Computed values

## GeSbSe3 in R-3, on the lattice of SiSbSe3
HISS+SOC results
calculated smallest direct gap: 0.480 eV

## ScAlN2 in No. 26
DSH results
calculated smallest direct gap: 3.627 eV

## RbTlCuAuI4 in C2, -1% uniaxial strain along [100]
TASK results
calculated smallest direct gap: 3.291 eV

## MgSc2Se4 in No. 121, on the lattice of MgAl2Se4
DD-r2SCANH results
calculated smallest direct gap: 3.427 eV
measured: unstrained MgSc2Se4 (Fd-3m): band gap = 2.3 eV (powder, optical absorption)

## GeO2 in No. 225
HISS results
calculated smallest direct gap: 3.825 eV
measured: GeO2 (rutile, P42/mnm): band gap = 4.68 eV

## SrCa3Ge2O8 in Pm, on the lattice of SrCa3Sn2O8
r2SCAN+rVV10 results
calculated smallest direct gap: 2.899 eV

## Sr4As2ClBr in No. 10
r2SCAN+D4 results
calculated smallest direct gap: 1.716 eV

## RbAg2AuS2 in C2/m, +0.8% biaxial strain in the (010) plane
DD-RSH-CAM+SOC results
calculated smallest direct gap: 3.675 eV

## wurtzite SiC, +2.4% uniaxial strain along [1-100]
WC results
calculated smallest direct gap: 3.693 eV
measured: unstrained SiC (3C, F-43m): smallest direct gap = 6.0 eV (298 K)

## TiSn3S6Se2 in C2/m
GW (G0W0@r2SCAN) results
calculated smallest direct gap: 1.131 eV

## SrBaCu2As2 in No. 164
HSE12 results
remark: doubtful
calculated smallest direct gap: 1.120 eV

## Mg2AgInSe4 in No. 121
r2SCAN+D4 results
calculated smallest direct gap: 1.703 eV

## ZnN6 in No. 5, -0.8% biaxial strain in the (001) plane
MS1 results
calculated smallest direct gap: 3.947 eV

## LiO in No. 187, +3% shear strain between [0001] and [11-20]
r2SCAN0 results
calculated smallest direct gap: 5.844 eV
measured: unstrained LiO (P63/mmc): optical gap = 3.0 eV (powder, 295 K, UV/Vis diffuse reflectance)

## HgI3 in No. 5
HSE06 results
remark: doubtful: it relaxed to a cell whose proportions differ from the given one's by over 8%
calculated smallest direct gap: 2.847 eV

## PtS in No. 84
HSE06 results
calculated smallest direct gap: 1.380 eV
measured: PtS (P42/mmc): optical gap = 0.8 eV (298 K)

## SnGe2SiTe8 in No. 81
PBE0 results
calculated smallest direct gap: 1.856 eV

## RbNbSe3 in No. 36
HSE06 results
calculated smallest direct gap: 0.506 eV

## Mg3Zn2O5 in No. 71, at 4 GPa
HSE06 results
calculated smallest direct gap: 5.019 eV

## SrSe3 in P-421m
HSE06 results
calculated smallest direct gap: 2.082 eV

## YScIn2N4 in I4/mmm, at 8 GPa
HSE06 results
calculated smallest direct gap: 1.567 eV

## Mg3Zn4S7 in No. 160
AM05 results
calculated smallest direct gap: 2.326 eV

## K2TlAsCl6 in No. 146
DD-RSH-CAM results
calculated smallest direct gap: 4.149 eV

## ZnTlAlSe3Te in No. 1
B3LYP results
calculated smallest direct gap: 1.631 eV

## Ga2SSe2 in No. 44, -1% biaxial strain in the (001) plane
HSE06 results
calculated smallest direct gap: 2.520 eV

## Cs3Ag2Br in No. 123
SCAN0 results
calculated smallest direct gap: 2.115 eV

## CaMgTl2BrCl5 in No. 1
GAM results
calculated smallest direct gap: 3.780 eV

## W3MoS4O4 in Pm, -3% uniaxial strain along [100], other dimensions held
rVV10 results
calculated smallest direct gap: 1.105 eV

## H in No. 205, at 3 GPa
RS-DDH results
calculated smallest direct gap: 14.32 eV
measured: H2 (P63/mmc) at ambient pressure: band gap = 14.5 eV (vacuum-ultraviolet absorption)

## InGaZnO4 in R3m, +1% biaxial strain in the (0001) plane
vdW-DF-C09 results
calculated smallest direct gap: 1.151 eV
measured: unstrained InGaZnO4 (R-3m): band gap = 3.5 eV (single crystal)

## ZnAl2GeN4 in No. 6, on the lattice of ZnAl2SnN4
QSGW results
calculated smallest direct gap: 3.557 eV

## Sn2Si3Ge3 in Pm, -1% uniaxial strain along [001]
HSE06 results
calculated smallest direct gap: 0.687 eV